Computed values

1. Ca2AgInTe4 in I-42m: r²SCAN+rVV10 theoretical minimum vertical gap between the valence and conduction bands 1.65 eV
2. AgIn3Sb2Te2 in P-4m2: r2SCAN incompressibility 42 GPa
3. naldrettite (Pd2Sb): PBEsol cell volume per atom 17.1 A^3/atom
4. Ga4Al2O9 in C2/m: r2SCAN cell volume per atom 10.1 A^3/atom
5. Tm3Al4 in Cmcm: r2SCAN modulus of rigidity 33 GPa, tensile modulus 86 GPa
6. Sc5SiSe5 in C2/m: r2SCAN elongation ratio of the Wulff shape 1.06, flatness of the crystal's equilibrium form 1.093, area fraction of the dominant facet family in the Wulff shape 36 %, weighted surface energy of the Wulff shape 0.60 J/m^2, formation energy ΔE_f for a 5 nm crystallite -1.633 eV/atom, sphericity Ψ of the equilibrium particle shape 0.82
7. Cs2SnS3 in C2/m: r²SCAN+rVV10 magnetic moment 0.00 μB per atom
8. fcc RuH: r2SCAN incompressibility 298 GPa
9. NbPtSi in Pnma, (210) surface plane: r2SCAN work function 4.66 eV
10. Ba3Ga2N4 in Pnna: HSE06 theoretical E_g 2.65 eV
11. Bi8In3AlNb4O28 in P2/m: HSE06 theoretical E_g 3.02 eV
12. Li4Cu3Ni3Te2O16 in C2: r2SCAN cell volume per atom 10.4 A^3/atom
13. La2PoI2 in P-3m1: vdW-DF3-opt2 E_form -1.36 eV/atom
14. YbCu in Pnma: r²SCAN+rVV10 incompressibility 56 GPa
15. alpha′-Ga2S3 in Cc, (110) surface plane: r2SCAN (remark: may be polar) surface energy 0.57 J/m^2
16. Pd4Cu in I4/mmm, (001) surface plane: r2SCAN work function 5.10 eV
17. pyrochlore Sc2Si2O7 in Fd-3m, interstitial F: the study of a defect (r²SCAN, against HSE06's band edges) ΔH_f of the defect at E_F = E_VBM + E_g/2 in its most favorable growth limit 3.44 eV, E_f(F_i) at E_F = E_VBM + E_g/2 with μ_F at its elemental value 0.35 eV
18. rock-salt BaO in Fm-3m: r²SCAN+rVV10 surface energy of the most stable (111) termination 0.977 J/m^2
19. SrZn2P2 in P-3m1: HSE06+D3 theoretical minimum vertical gap between the valence and conduction bands 1.89 eV, theoretical band gap with SOC 1.43 eV, density 4.74 g cm⁻³, energy above the lowest-energy combination of other phases -109 meV atom⁻¹ [measured: smallest direct gap 1.89 eV (powder, diffuse reflectance), band gap 1.7 eV (powder, diffuse reflectance)]
20. SrV4O8 in C2/m, (001) surface plane: r²SCAN+U adsorption energy of H2O at a cation site -1.42 eV, adsorption energy of NH3 at a cation site -1.12 eV, ΔΔE_ads(H2O − NH3) at a metal/metalloid ion site -0.30 eV
21. BiInO2 in R-3m, (01-12) surface plane: r²SCAN+rVV10 work function 3.86 eV
22. Cu16HgCd7Si8S32 in Cm: HSE06 magnetic moment 0.00 μB per atom
23. Hf2Al4C5 in R-3m: r2SCAN cell volume per atom 11.8 A^3/atom
24. CuGa5O8 in F-43m, (100) surface: r2SCAN work function 3.76 eV
25. 2H-CuAlO2 in P6_3/mmc: the study of doping limits (r²SCAN, against HSE06's band edges) n-type dopability limit below the conduction-band minimum (CBM) 1.274 eV, p-type pinning energy relative to the VBM -1.50 eV
26. α-Ge3N4: r²SCAN+rVV10 incompressibility 187 GPa [measured: bulk modulus 178 GPa (α)]
27. LiTl2As in R3m: r2SCAN elongation ratio of the Wulff shape 1, flatness of the crystal's equilibrium form 3.07, area fraction of the dominant facet family in the Wulff shape 61 %, weighted surface energy of the Wulff shape 0.209 J/m^2, formation energy ΔE_f for a 5 nm crystallite -0.223 eV/atom
28. TiGeO3 in R-3: r2SCAN theoretical minimum vertical gap between the valence and conduction bands 1.71 eV
29. Ag2CdSnSe2S2 in C2, Ge on S's site: the study of a defect (r²SCAN+rVV10, along one configuration coordinate) full width at half height of the defect luminescence band at 300 K 0.22 eV, defect Huang-Rhys factor S 8.8
30. NbOBr2Cl in C2: r²SCAN+rVV10 incompressibility 17 GPa
31. MoCoP in Pnma, (012) surface plane: r2SCAN work function 4.33 eV
32. Cu6Ge in R-3, (0001) surface plane: r2SCAN work function 4.85 eV